Simulation summary

Crystal & Symmetry & Case & Functional & Remark & Result & experimental value \\
\hline
In$_2$PdNi$_2$ & #156 & - & PET-OMat-S (machine-learned potential) & - & lowest zone-center optical phonon frequency (negative if imaginary) 55.20 cm-1 & - \\
Cs2CaClI3 & Immm & - & r²SCAN & doubtful & electron band mass 0.36 m0 & - \\
Pt$_4$S & #114 & - & HISS & - & calculated E$_g$ 0.00 eV & - \\
TaYGe & #129 & - & HSE06 & without LO-TO splitting & highest Γ-point phonon frequency 213 cm-1 & - \\
Co$_2$Ru$_5$ & #12 & 120-degree spiral spin configuration & PBEsol & - & electronic density of states near the Fermi level (within about 0.4 eV) 1.381 states/eV per atom; highest spin moment of any atom 0.885 Bohr magnetons; energy referenced to the solution from a parallel initial spin alignment 115.3 meV per Co atom & - \\
CrBaSe$_3$ & #221 & - & PET-OMat-S (machine-learned potential) & not the ground state & volume 25.4 A^3/atom & - \\
Al$_2$Ru & #70 & - & HISS & - & compression modulus 198 GPa & - \\
HgCdBeSe$_3$ & #156 & - & MACE-MPA-0 (machine-learned potential) & - & elastic stiffness constant C$_{44}$ 13.76 GPa; isotropic Poisson ratio (VRH) 0.363; speed of sound (longitudinal, polycrystalline) 3.430 km/s; transverse wave speed c$_T$ in a polycrystalline solid 1.591 km/s; elastic-constant Debye temperature T$_D$ 180.5 K & - \\
SnWTa$_2$S$_8$ & #8 & - & rev-vdW-DF2 & - & volume 20.0 A^3/atom & - \\
orthorhombic V$_2$O$_5$ & #59 & shear strain of +3% between the [001] and [010] directions & r²SCAN & - & orientationally averaged effective hole mass (harmonic average) 2.530 m0; strain energy 1.415 meV atom⁻¹; shear component of the stress tensor 1.201 GPa & - \\
FeSi$_4$O$_4$ & #65 & - & HSE06 & - & highest spin moment of any atom 2.642 Bohr magnetons & - \\
Hg$_2$U & #191 & biaxial ε$_∥$ = +3.6%, (0001) plane & MACE-MPA-0 (machine-learned potential) & - & volume 24.3 A^3/atom & unstrained Hg2U (P6/mmm): volume 23.00 Å³/atom (diffraction) \\
Rb2MgCdF6 & Fm-3m & +1% biaxial strain in the (001) plane & r²SCAN & - & volume 15.3 A^3/atom & - \\
Hf3TiFe8 & R3m & -0.75% biaxial strain in the (10-10) plane & PBEsol & doubtful & strain perpendicular to the (10$\bar{1}$0) plane 0.611 % & - \\
CdCu$_2$Nd$_2$ & #71 & - & SCAN+rVV10 & - & calculated E$_g$ 0.00 eV & - \\
Ag$_3$Ni$_4$ & #139 & - & r²SCAN & - & E$_f$ 0.20 eV/atom & - \\